Computed values

TaMoIr2Co4 in Cmmm / BEEF-vdW (remark: doubtful: it includes the strain energy of another functional's geometry) / formation energy per atom -0.20 eV/atom
rhombohedral Fe3Y in R-3m / DFT (r2SCAN) / mass density 6.761 g/cm³ / average nearest-neighbor distance 2.598 angstrom / a 5.187 angstrom / cell length c 24.33 angstrom / first-shell ⟨d⟩ at the Fe site 2.536 angstrom; vs measured: a = 5.133, c = 24.6 Å (PuNi3 type)
Pb2SeTe in P4/mmm / hybrid DFT (HSE06) / mass density 8.031 g/cm³ / average nearest-neighbor distance 3.178 angstrom
C2H9N11O8 in C2/c, at 2 GPa / r2SCAN+D3(BJ) / mean atomic volume 8.4 Å³ per atom; vs measured: C2H9N11O8 (C2/c) at ambient pressure: volume = 9.18 Å³/atom (100 K, diffraction)
monoclinic Pt2Ta2HfS10 in C2/m, at 3 GPa / DFT (LDA) / density of states within about 0.4 eV of the Fermi energy 0.296 states/eV per atom
rhombohedral AuIrBa2 in R3m, under biaxial strain of +1.2% in the (0001) plane / DFT (PBEsol) / mean atomic volume 37.8 Å³ per atom
tetragonal TaCs3S4 in I-42m / rSCAN / CBM effective mass 0.91 m_e
MgAgZn2S4 in Ama2 / rev-vdW-DF2 (remark: doubtful: it includes the strain energy of another functional's geometry) / formation energy per atom -0.78 eV/atom
cubic VBaO3 / WC / density of states within about 0.2 eV of the Fermi energy 0.345 states/eV per atom
Mg5Zr4 in I4/mmm / AM05 (remark: doubtful: it includes the strain energy of another functional's geometry) / formation energy per atom 0.02 eV/atom
tetragonal Rh4HfLa2Ge3 in P-4m2, under biaxial strain of -1% in the (100) plane / DFT (PBEsol) / mean atomic volume 18.6 Å³ per atom
monoclinic Ta2MgO6 in C2/m / DFT (PBEsol) / formation energy per atom -2.87 eV/atom
tetragonal Al4IrCaSi2 in P4/mmm / PET-OMAD-S (machine-learned potential) / mean atomic volume 17.8 Å³ per atom
tetragonal Pd4MnSc5 in P4/mmm, AFM, alternating (001) planes / DFT (r2SCAN) / mean atomic volume 18.1 Å³ per atom
wurtzite Si0.5Ge0.5 in P6_3mc / DFT (LDA) / mean atomic volume 20.7 Å³ per atom
monoclinic Pd6Rh2Mn in C2/m / DFT (PBEsol) (remark: not the ground state) / mass density 11.73 g/cm³ / average nearest-neighbor distance 2.676 angstrom / a 11.54 angstrom / lattice parameter b 3.828 angstrom / cell length c 6.073 angstrom / angle β between the conventional lattice vectors a and c 108.4 degrees
cubic IrZrLiSi in F-43m / DFT (PBEsol) / B0 171 GPa
cubic SnNiCo in F-43m / DFT (PBEsol) (remark: not the ground state) / mass density 8.546 g/cm³ / average nearest-neighbor distance 2.461 angstrom / a 5.684 angstrom / average Co-site bond length (4 nearest neighbors) 2.461 angstrom
tetragonal MgZnSiAl2 in I4mm, cell parameters taken from MgZnGaAl2 / rMS-RPBEl / theoretical band gap 0.00 eV
monoclinic HgCN2 in P2_1/c / hybrid DFT (HSE06) / strong optical absorption onset E_onset at 10 μm⁻¹ 4.094 eV / 589 nm reflectivity 13.86 % / 589 nm refractive index 2.186 / absorption index k at 589 nm 0.000 / 193 nm refractive index 2.135 / absorption index k at 193 nm 0.673
tetragonal Cu2LuO4 in I4_1/a / PBEsol+DMFT / highest long-lived on-site d-electron moment in the paramagnetic (PM) phase 0.329 Bohr magnetons / largest equal-time local magnetic moment of any d shell 0.862 Bohr magnetons / quasiparticle mass enhancement 1/Z 2.079
TlPb2F5 in I4/mmm / r2SCAN+rVV10 / min. optical phonon freq. at Γ (imag. as negative) 41.20 cm^-1
tetragonal Mn5Sc4Y in P4/mmm / PET-OMat-S (machine-learned potential) / elastic tensor component C11 40.37 GPa / elastic tensor component C12 48.72 GPa / elastic tensor component C13 28.53 GPa / elastic tensor component C33 66.36 GPa / elastic tensor component C44 39.50 GPa
Sc2GaSb in Cmcm, -1.2% uniaxial strain along [001] / hybrid DFT (HSE06) / density of states within about 0.2 eV of the Fermi energy 0.327 states/eV per atom
orthorhombic HgCdAg4Br8 in Amm2 / optB88-vdW / formation energy per atom -0.75 eV/atom
Pb2MgSn2Te5 in R-3m / mBEEF / hole effective mass (harmonic mean over directions) 0.104 m_e
trigonal Ir3MnSc2 in P-3m1 / rVV10+SOC / net spin moment 0.71 μB/atom
CaSnCd2O4 in P1 / MACE-MPA-0+D3(BJ) (machine-learned potential) / mean atomic volume 16.6 Å³ per atom
Fe5Ge7 in I4mm / MACE-MPA-0 (machine-learned potential) / formation energy per atom -0.04 eV/atom
cubic AlIrTiBe in F-43m / B1WC / polycrystalline Poisson's ratio ν (Hill average) 0.315 / longitudinal wave velocity of the polycrystalline aggregate 5.957 km/s / transverse wave speed cT in a polycrystalline solid 3.093 km/s / Debye temperature from elastic wave velocities 438.2 K
tetragonal NbScO4 in P-4m2 / BLYP (remark: doubtful: it includes the strain energy of another functional's geometry) / formation energy per atom -3.09 eV/atom
tetragonal ZnCd2Mg3S6 in P-4m2 / hybrid DFT (HSE06) / mean atomic volume 23.1 Å³ per atom